Simulation summary

AlMo3 (P4/mmm); PET-MAD-S 1.6 (machine-learned potential); elastic tensor component C44 57.92 GPa; ν (Hill average) 0.353; longitudinal wave velocity of the polycrystalline aggregate 5.709 km/s; polycrystalline transverse sound velocity 2.720 km/s; elastic-constant Debye temperature TD 367.1 K
AlB2-type zirconium diboride; PET-OMAD-S (machine-learned potential); elastic tensor component C44 222.7 GPa; maximum phonon frequency at Γ (simulation cell) 739.5 cm^-1; ν (Hill average) 0.151; longitudinal wave velocity of the polycrystalline aggregate 8.885 km/s; polycrystalline transverse sound velocity 5.698 km/s; elastic-constant Debye temperature TD 862.6 K [experiment: C44 = 247.5 GPa (single crystal, 300 K), Poisson's ratio = 0.144 (AlB2 type), Debye temperature = 585 K (calorimetric, low temperature, acoustic modes only convention, low-temperature heat capacity)]
HgMgS2 (P3m1); PET-MAD-S 1.6 (machine-learned potential); elastic tensor component C44 14.33 GPa; ν (Hill average) 0.367; longitudinal wave velocity of the polycrystalline aggregate 3.980 km/s; polycrystalline transverse sound velocity 1.827 km/s; elastic-constant Debye temperature TD 211.2 K
CMoW (P3m1); PET-OMat-S (machine-learned potential); elastic tensor component C44 127.2 GPa; ν (Hill average) 0.286; longitudinal wave velocity of the polycrystalline aggregate 6.029 km/s; polycrystalline transverse sound velocity 3.302 km/s; elastic-constant Debye temperature TD 470.6 K
NiIr3 (P4/mmm); PET-OMat-S (machine-learned potential); elastic tensor component C44 206.2 GPa; ν (Hill average) 0.259; longitudinal wave velocity of the polycrystalline aggregate 5.177 km/s; polycrystalline transverse sound velocity 2.952 km/s; elastic-constant Debye temperature TD 408.9 K
scheelite-type lead molybdate; GGA-PBEsol; elastic tensor component C44 25.92 GPa; maximum phonon frequency at Γ (simulation cell) 860.1 cm^-1; ν (Hill average) 0.341; longitudinal wave velocity of the polycrystalline aggregate 3.990 km/s; polycrystalline transverse sound velocity 1.959 km/s; elastic-constant Debye temperature TD 267.4 K [experiment: C44 = 26.7 GPa (wulfenite, 298 K), Poisson's ratio = 0.342 (298 K, Hill average from single-crystal elastic constants, ultrasonic pulse), longitudinal speed of sound = 3.7 km/s (scheelite type, single crystal), transverse speed of sound = 1.876 km/s (298 K, Hill average from single-crystal elastic constants, ultrasonic pulse), Debye temperature = 190 K (from elastic constants)]
SrGaSnH (P3m1); PET-OMAD-S (machine-learned potential); elastic tensor component C44 30.50 GPa; ν (Hill average) 0.230; longitudinal wave velocity of the polycrystalline aggregate 3.809 km/s; polycrystalline transverse sound velocity 2.256 km/s; elastic-constant Debye temperature TD 269.0 K
B2Ru3Y (P6/mmm); PET-OMAD-S (machine-learned potential); elastic tensor component C44 110.7 GPa; ν (Hill average) 0.311; longitudinal wave velocity of the polycrystalline aggregate 6.314 km/s; polycrystalline transverse sound velocity 3.304 km/s; elastic-constant Debye temperature TD 469.9 K [experiment: Debye temperature = 420 K (polycrystal, calorimetric, low-temperature heat capacity)]